DFT results

According to DFT (PBEsol), TiNb2TaSi4 (Pmm2, no. 25) (lattice parameters set to TiMo2TaSi4 values) has a mean distance to the closest neighbouring atom of 2.590 Å and a mean distance d_avg of the 12 nearest atoms from the Nb site of 2.775 Å.

According to PBEsol+SOC, Na2Cd2GeSn (P-6m2, no. 187) has a volume per atom of 22.9 A^3/atom.

At the MACE-MPA-0 (machine-learned potential) level, rock salt TaC (-1.6% (001) biaxial strain) shows a min. optical phonon freq. at Γ (imag. as negative) of 440.4 1/cm.

According to hybrid DFT (HSE06), Au4Ag2Cd3 (C2/m) (-1.6% biaxial strain in the (010) plane) (remark: doubtful: the k-mesh, or the interpolation on it, may be too coarse) has a volume per atom of 18.5 A^3/atom.

According to DFT (PBEsol), BaPdGa6 (P4/mmm) (-1% biaxial strain in the (001) plane) has a strain energy Es of 1.407 meV per atom and an average in-plane stress (σxx + σyy)/2 (tensile > 0) of -1.164 GPa.

At the MACE-MPA-0 (machine-learned potential) level, rock salt VN (at 16 GPa) shows a volume per atom of 8.1 A^3/atom. When VN (Fm-3m) at ambient pressure is measured, the volume is 8.79 Å³/atom (diffraction).

At the hybrid DFT (HSE06) level, MoMnPt4Al2 (P4mm, no. 99) shows an average DOS within approximately ±0.4 eV of the Fermi level of 0.300 states/eV per atom and a max. atomic spin moment ms of 4.277 μ_B.

At the hybrid DFT (HSE06) level, MgZrO3 (R-3) shows an enthalpy of formation of -3.21 eV atom⁻¹.